DFT results

Compound & Space group & System & Functional & Remark & Result & expt. \\
\hline
La$_5$IrSe$_4$ & I4/mmm & - & r²SCAN & - & magnetic moment 0.00 μB/atom & - \\
Zn$_2$GeTe$_4$ & I$\bar{4}$2m & - & r²SCAN+rVV10 & - & lattice thermal conductivity in its best direction at 300 K by the Boltzmann equation in r2SCAN 5.58 W/(m K) & - \\
antimony selenide & Pnma & - & r²SCAN & - & calculated Kane energy of the transition across the least direct gap 0.31 eV & - \\
ZrVP & Pnma & - & r²SCAN & - & magnetic moment 0.00 μB/atom & - \\
ZrPd$_6$Zn & P4/mmm & - & r²SCAN & - & volume 15.3 Å³/atom & - \\
Ca$_2$Hf$_3$O$_8$ & C2/m & - & DD-RSH-CAM with spin-orbit coupling & - & calculated excess of the least direct gap over the band gap by DD-RSH-CAM 0.13 eV & - \\
kesterite Ag$_2$FeSnS$_4$ & - & - & r²SCAN & - & bulk modulus 60 GPa & - \\
SrW2O6 & C2/m & (11-1) surface & r²SCAN & - & surface energy 0.61 J/m2 & - \\
Y$_3$InN$_2$ & P6$_3$/mmc & - & r²SCAN, at 300 K with vibrations & - & volume at 300 K with vibrations by r2SCAN 19.14 Å³ per atom & - \\
Ti2TcCo & Fm-3m & - & r²SCAN & - & volume 13.9 Å³/atom & - \\
bismuth indate & Pna2$_1$ & - & HSE06 & - & calculated least direct gap 4.31 eV & - \\
BaO$_3$ (111) & Aea2 & - & r²SCAN+rVV10 & may be polar & surface energy 0.87 J/m2 & - \\
CoRu$_3$ & P6$_3$/mmc & start: PBEsol & G0W0 from PBEsol & - & lifetime of electrons at 2 eV by G0W0 from PBEsol 4.5 fs; inelastic mean free path of electrons at 2 eV by G0W0 from PBEsol 2.28 nm; lifetime of holes at 2 eV by G0W0 from PBEsol 5.4 fs; inelastic mean free path of holes at 2 eV by G0W0 from PBEsol 1.4 nm; inelastic mean free path of electrons at 5 eV by G0W0 from PBEsol 1.8 nm & - \\
chalcopyrite silver aluminum sulfide & - & - & HSE06 & - & calculated least direct gap 3.19 eV; calculated band gap with spin-orbit coupling 3.18 eV & band gap = 3.13 eV (chalcopyrite) \\
TaNb2Au & Cmmm & gap: HSE06 & r²SCAN, with independent particles & - & thickness for an optical density of 3 at 193 nm 37 nm; film's refractive index n at 193 nm 1.44; film's extinction coefficient k at 193 nm 2.87 & - \\
zircon-type ScPO4 & I41/amd & - & QSGW with the vertex & - & band gap by QSGW with the vertex 8.99 eV; least direct gap by QSGW with the vertex 9.33 eV & optical gap = 7.5 eV (powder, exciton peak in VUV luminescence excitation spectrum) \\
KZnSb & P6$_3$/mmc & - & G0W0 from r²SCAN (with r²SCAN's spin-orbit coupling added) & - & calculated least direct gap by G0W0 with spin-orbit coupling 1.29 eV; calculated excess of the least direct gap over the band gap by G0W0 with spin-orbit coupling 0.00 eV & - \\
La$_2$Te & R$\bar{3}$m & - & r²SCAN & - & width of the hyperbolic range of photon energy 0.00 eV; chroma C* 13; lightness L* 65; redness a* 6; yellowness b* 12; least plasma energy over polarisations 1.33 eV & - \\
KY(SeO$_3$)$_2$ & Pnma & - & r²SCAN & - & bulk modulus 32 GPa & - \\
B1 yttrium nitride & - & - & HSE06 & - & calculated least direct gap 1.54 eV; density 5.87 g/cm³; energy above competing phases -306 meV/atom & smallest direct gap = 1.45 eV (powder, optical absorption edge), density = 5.89 g/cm³ (X-ray density) \\
Bi3SbTe6 & R3m & - & r²SCAN & - & electronic permittivity 26.39 & - \\
terbium (10$\bar{1}$5) & P6$_3$/mmc & - & r²SCAN+rVV10 & - & surface energy 1.21 J/m2 & - \\
wolframite-type manganese molybdate (010) & - & - & r²SCAN+U & - & surface energy 0.48 J/m2 & - \\
Mg$_3$SnO & Pm$\bar{3}$m & - & r²SCAN & without scattering by electrons & lattice thermal conductivity along a at 300 K by the Boltzmann equation in r2SCAN 4.69 W/(m K); lattice thermal conductivity along b at 300 K by the Boltzmann equation in r2SCAN 4.69 W/(m K); lattice thermal conductivity along c at 300 K by the Boltzmann equation in r2SCAN 4.69 W/(m K); mean lattice thermal conductivity with one isotope of each element at 300 K by the Boltzmann equation in r2SCAN 4.79 W/(m K); lattice thermal conductivity in its best direction at 300 K by the Boltzmann equation in r2SCAN 4.69 W/(m K) & - \\